Calculated properties

With N12, we obtain for rhombohedral Ge3MnTe4 in R-3m a mean atomic volume of 24.5 A^3/atom.
In experiments on C5H6IN3O2 (P212121) at ambient pressure, the volume is 12.28 Å³/atom (173 K, diffraction). With rVV10, we obtain for orthorhombic C5H6IN3O2 in P212121 (at 1 GPa) a mean atomic volume of 11.3 A^3/atom.
With DFT (PBEsol), we obtain for tetragonal BFe2Ni in I-4 (under uniaxial strain of +4.5% in the [100] direction) a mean atomic volume of 9.2 A^3/atom.
Calculations on monoclinic CoCuTiW in Pm with r2SCAN meta-GGA yield a mean atomic volume of 13.6 A^3/atom.
With DFT (PBEsol), we obtain for orthorhombic GeHgLi2S2Se2 in Fmm2 a mean atomic volume of 22.4 A^3/atom.
Calculations on Pd3Cu7 in C2/m (+1.2% uniaxial strain along [001]) with DFT (PBEsol) yield a mean atomic volume of 12.4 A^3/atom.
With MACE-MPA-0 (machine-learned potential), we obtain for tetragonal AlFe2GaIr4 in P4/mmm a mean atomic volume of 14.0 A^3/atom.
With DFT (PBEsol), we obtain for hexagonal MnNiSi in P63/mmc (at 1.5 GPa) a mean atomic volume of 11.0 A^3/atom.
Calculations on rhombohedral CPb2Si7 in R3m with DFT (PBEsol) yield a mean atomic volume of 21.3 A^3/atom.
As measured, Cl (Cmce) has a volume of 29.05 Å³/atom (diffraction). Calculations on monoclinic chlorine (Cl) in C2/m with rev-vdW-DF2 yield a mean atomic volume of 27.0 A^3/atom.
Calculations on orthorhombic Ni2O5Sr3 in Cmmm with SevenNet-l3i5 (machine-learned potential) (remark: doubtful: it relaxed to a cell whose proportions differ from the given one's by over 8%) yield a mean atomic volume of 14.5 A^3/atom.
Calculations on tetragonal lithium aluminum selenide (LiAlSe2) in I-42d (under uniaxial strain of -1.6% in the [100] direction) with HSE06 hybrid DFT yield a mean atomic volume of 23.0 A^3/atom.
With DFT (PBEsol), we obtain for monoclinic AgAs3Si2 in Cc a mean atomic volume of 22.1 A^3/atom.
Calculations on orthorhombic Hg3Se4Zn in Amm2 (+0.5% equibiaxial strain in (100)) with Stillinger-Weber (force field) yield a mean atomic volume of 26.9 A^3/atom.
With PET-OMAD-S (machine-learned potential), we obtain for rhombohedral MgPb3Se4 in R-3m a mean atomic volume of 26.3 A^3/atom.
With MACE-MPA-0 (machine-learned potential), we obtain for Ca3Cu3As2Sb in P-62m a mean atomic volume of 20.1 A^3/atom.
With r2SCAN+D3(BJ)-ATM, we obtain for orthorhombic C4Hf5P in Immm a mean atomic volume of 13.5 A^3/atom.
With DFT (PBEsol), we obtain for orthorhombic Cl3IO8Rb4 in Imm2 (under uniaxial strain of -2% in the [010] direction) a mean atomic volume of 20.0 A^3/atom.
Calculations on hexagonal Bi2Ti3VZr3 in P-62m with r2SCAN meta-GGA yield a mean atomic volume of 20.9 A^3/atom.
With r2SCAN meta-GGA, we obtain for tetragonal CoFeGe2Y in I-4m2 a mean atomic volume of 15.6 A^3/atom.
With r2SCAN meta-GGA, we obtain for tetragonal Cu5S4Te in I-4 a mean atomic volume of 18.5 A^3/atom.
When unstrained AsPd2 (Cmc21) is measured, the volume is 14.98 Å³/atom (diffraction). Calculations on orthorhombic AsPd2 in Cmc21 (-2.4% equibiaxial strain in (001)) with DFT (PBEsol) yield a mean atomic volume of 14.8 A^3/atom.
In experiments on YTe (Fm-3m), the volume is 28.57 Å³/atom (diffraction). With r2SCAN meta-GGA, we obtain for rock-salt YTe in Fm-3m a mean atomic volume of 29.3 A^3/atom.
Calculations on MgHgGe2P4 in I-4 with TM yield a mean atomic volume of 21.9 A^3/atom.
Calculations on monoclinic C8H2F4Se4 in C2/m (at 4.5 GPa) with r2SCAN+D4 yield a mean atomic volume of 14.4 A^3/atom.
Calculations on Ba4Pt2AuZn in P-6m2 (+0.8% biaxial strain in the (11-20) plane) with PET-OMat-S (machine-learned potential) yield a mean atomic volume of 40.7 A^3/atom.
With r2SCAN meta-GGA, we obtain for trigonal cesium hexafluoromanganate(IV) (Cs2MnF6) in P-3m1 a mean atomic volume of 17.8 A^3/atom.
Calculations on orthorhombic Ba3Ge2O8Sr in Amm2 with rigid-ion Morse (force field) yield a mean atomic volume of 14.3 A^3/atom.
With DFT (PBEsol), we obtain for hexagonal LaNi in P63/mmc a mean atomic volume of 22.2 A^3/atom.
With PET-OMat-S (machine-learned potential), we obtain for orthorhombic AuCu4Rh in Pmmm a mean atomic volume of 13.3 A^3/atom.
With DFT (PBEsol), we obtain for Ba3Cu6SiGe2 in C2/c a mean atomic volume of 21.1 A^3/atom.
Calculations on MnFePdNi5 in P4/mmm with DFT (PBEsol) yield a mean atomic volume of 11.3 A^3/atom.